Computed values

Sr2AlNbO6 [P4/mmm] by DFT (r2SCAN) (remark: doubtful) -> electron effective mass m* 0.43 mₑ
antimony trisulfide [C2/m], biaxial ε∥ = +3%, (001) plane by PBE0@PBE -> calculated minimum direct energy gap 1.725 eV; vs experiment: unstrained Sb2S3 (Pnma): smallest direct gap 1.72 eV (single crystal, optical absorption)
yttrium orthoaluminate [R-3] by DFT (PBEsol) -> volume 11.2 Å³/atom; vs experiment: YAlO3 (P63/mmc): volume 12.34 Å³/atom (diffraction)
Bi2AgS3Br [P2_1/m], uniaxially strained by -2.4% along [100] by DFT (PBEsol) -> length of lattice vector a 7.521 angstrom, lattice parameter b 4.010 angstrom, unit cell dimension c 10.95 angstrom, theoretical density 7.205 g/cm³, nearest-neighbor distance averaged over all atoms 2.729 angstrom, shortest center-to-vertex distance in the Bi coordination polyhedron 2.600 angstrom
AuCu3-type In3Sc by DFT (PBE) (remark: doubtful) -> D(E) averaged from about 0.2 eV below to about 0.2 eV above EF 0.522 states/eV per atom, mean Fermi velocity ⟨vF⟩ 5.713 10⁵ m/s
MgSiAs2 [R-3m], +1% biaxial strain in the (0001) plane by MACE-MPA-0 (machine-learned potential) -> volume 19.0 Å³/atom
NbTa2N3 [P-62m] by DFT (PBEsol) -> D(E) averaged from about 0.2 eV below to about 0.2 eV above EF 0.125 states/eV per atom
Al2PSb [P-4m2], at the lattice parameters of Al2AsSb by MACE-MPA-0 (machine-learned potential) (remark: without LO-TO splitting) -> ω_max(Γ) 333 cm^-1
MoTeSe, two-dimensional (2D) nanosheet by MACE-MPA-0 (machine-learned potential) -> enthalpy of formation -0.49 eV/atom
Pt2CdZn [P4/mmm] by DFT (PBEsol) -> enthalpy of formation -0.46 eV/atom
LaTiSr2O6 [Fm-3m] by MACE-MPA-0 (machine-learned potential) -> frequency of the lowest Γ-point optical mode (negative values denote imaginary frequencies) -192.0 cm^-1
ZrS2 [P21/c], +1.5% uniaxial strain along [001] by DFT (PBE) -> calculated minimum direct energy gap 0.876 eV
Hg4S2TeSe [P-4m2] by Stillinger-Weber (force field) -> bulk modulus K 55 GPa
cobalt chromate [Pnma] by PET-OMat-S (machine-learned potential) -> volume 13.2 Å³/atom; vs experiment: CoCrO4 (Cmcm): volume 11.92 Å³/atom (diffraction)
Na2K2OCl2 [I4/mmm] by DFT (PBEsol) (remark: doubtful) -> hole conductivity effective mass (directional harmonic mean) 1.450 mₑ
Sn3GeO8 [Pmmm], strained +2.25% in shear between [001] and [010] by revPBE+D3 -> E(ε) − E(0) -0.372 meV per atom, tangential stress 0.074 GPa
β-germanium nitride by HSE06@PBE -> calculated band gap 3.43 eV
Bi3Ga2In [P3m1], biaxial ε∥ = +0.8%, (0001) plane by DFT (PBEsol) -> D(E) averaged from about 0.2 eV below to about 0.2 eV above EF 0.124 states/eV per atom, E(ε) − E(0) 0.951 meV per atom, average of the two in-plane principal stresses (tension taken as positive) 0.561 GPa
InScO3 [C2/m] by SevenNet-0+D3(BJ) (machine-learned potential) -> isotropic shear modulus μ (Hill approximation) 35.18 GPa, Young's modulus (Voigt–Reuss–Hill average) 97.23 GPa, isotropic Poisson ratio (VRH) 0.382, aggregate compressional wave velocity VP 5.837 km s⁻¹, vt (polycrystal) 2.554 km s⁻¹, Debye temperature from elastic constants 367.1 K
TiTaBa2O6 [P4/mmm] by rSCAN (remark: doubtful: it includes the strain energy of another functional's geometry) -> enthalpy of formation -3.37 eV/atom
Ru3Pt2Ni3 [P4mm] by PET-OMat-S (machine-learned potential) -> frequency of the lowest Γ-point optical mode (negative values denote imaginary frequencies) 108.8 cm^-1
MoWN2 [Imm2], uniaxially strained by +1% along [100] by DFT (r2SCAN) -> volume 10.2 Å³/atom
PtZrS2Se2 [C2/m] by vdW-DF-C09 -> enthalpy of formation -0.98 eV/atom
Cd2ZnCl6 [P-3m1], +1.5% uniaxial strain along [11-20] by PBE0@PBE -> calculated minimum direct energy gap 5.726 eV
Zn2CdO3 [P3m1] by DFT (PBEsol) -> calculated band gap 0.00 eV
Cu2SSe [P3m1] by DFT (PBEsol) -> length of lattice vector a 3.825 angstrom, unit cell dimension c 16.80 angstrom, theoretical density 5.572 g/cm³, nearest-neighbor distance averaged over all atoms 2.265 angstrom
CoZrAs [F-43m] by GW (G₀W₀@PBEsol) -> calculated band gap 1.40 eV
Ti2WMoO8 [Cm] by PET-MAD-S 1.6 (machine-learned potential) (remark: without LO-TO splitting) -> ω_max(Γ) 831 cm^-1
Zn9CrMg4 [C2/m] by DFT (PBE) -> magnetic moment 0.00 Bohr magnetons per atom
CoAl2 [I4/mmm] by MACE-MPA-0 (machine-learned potential) -> frequency of the lowest Γ-point optical mode (negative values denote imaginary frequencies) 212.0 cm^-1
ReNbS2Se2 [P3m1] by DFT (r2SCAN) -> magnetic moment 0.09 Bohr magnetons per atom
antimony sulfobromide [Pnma], at the lattice parameters of SbSI by HSE06@PBE -> calculated minimum direct energy gap 2.536 eV; vs experiment: unstrained SbSBr (Pnma): band gap 2.22 eV